{"formula": "ordered In1.5Al0.5O3", "sg": "R-3", "case": "R3 ordering, 12% unlike pairs", "xc": "SevenNet-0 (machine-learned potential)", "shear modulus (Hill average) [GPa]": 58.99, "Young's modulus (Hill average) [GPa]": 158.0, "highest zone-centre vibration of the computed cell [cm⁻¹]": 612.5, "energy relative to the R3 order with 50% unlike pairs [meV/atom]": 12.46, "Poisson's ratio (Hill average)": 0.339, "longitudinal speed of sound in a polycrystal [km/s]": 6.152}
{"formula": "Al1 N3 Y2", "sg": "Immm", "xc": "DFT (PBEsol)", "shear modulus (Hill average) [GPa]": 101.5, "Young's modulus (Hill average) [GPa]": 256.2, "Poisson's ratio (Hill average)": 0.262, "longitudinal speed of sound in a polycrystal [km/s]": 7.600, "transverse speed of sound in a polycrystal [km/s]": 4.314}
{"formula": "ordered Zr0.25Hf0.75Si0.5Ge0.5", "sg": "Pm", "xc": "SevenNet-l3i5 (machine-learned potential)", "shear modulus (Hill average) [GPa]": 55.48, "Young's modulus (Hill average) [GPa]": 144.7, "Poisson's ratio (Hill average)": 0.304, "longitudinal speed of sound in a polycrystal [km/s]": 4.545, "transverse speed of sound in a polycrystal [km/s]": 2.411, "elastic Debye temperature [K]": 306.1}
{"formula": "Ga1 Sb1", "xc": "vdW-DF2", "shear modulus (Hill average) [GPa]": 20.14, "Young's modulus (Hill average) [GPa]": 49.37, "elastic constant C11 [GPa]": 50.09, "elastic constant C12 [GPa]": 19.92, "elastic constant C44 [GPa]": 24.45, "Poisson's ratio (Hill average)": 0.226, "expt.": "shear modulus 34.2 GPa (isotropic average of measured elastic constants), Young's modulus 85 GPa (polycrystal, 298 K), C11 88.5 GPa (cubic, 298 K), C12 40.33 GPa (cubic, single crystal, 298 K), C44 43.3 GPa (cubic, 298 K), Poisson's ratio 0.3 (sphalerite)"}
{"formula": "ordered HgS0.5Se0.5", "sg": "P63mc", "xc": "DFT (PBEsol)", "shear modulus (Hill average) [GPa]": 14.63, "Young's modulus (Hill average) [GPa]": 40.30, "elastic constant C11 [GPa]": 75.45, "elastic constant C12 [GPa]": 47.83, "elastic constant C13 [GPa]": 39.92, "elastic constant C33 [GPa]": 88.25}
{"formula": "ordered Ga0.6In0.4P", "sg": "R3m", "xc": "PET-OMAD-S (machine-learned potential)", "shear modulus (Hill average) [GPa]": 35.80, "Young's modulus (Hill average) [GPa]": 92.01, "Poisson's ratio (Hill average)": 0.285, "Vickers hardness (empirical estimate) [GPa]": 5.406, "longitudinal speed of sound in a polycrystal [km/s]": 5.181, "transverse speed of sound in a polycrystal [km/s]": 2.840}
{"formula": "C1 N4 V5", "sg": "I4/m", "xc": "PET-OMat-S (machine-learned potential)", "shear modulus (Hill average) [GPa]": 143.9, "Young's modulus (Hill average) [GPa]": 371.6, "elastic constant C11 [GPa]": 474.6, "elastic constant C12 [GPa]": 236.2, "elastic constant C13 [GPa]": 156.9, "elastic constant C33 [GPa]": 616.0}
{"formula": "α-GeS", "xc": "DFT-LDA", "shear modulus (Hill average) [GPa]": 32.89, "Young's modulus (Hill average) [GPa]": 79.44, "Poisson's ratio (Hill average)": 0.208}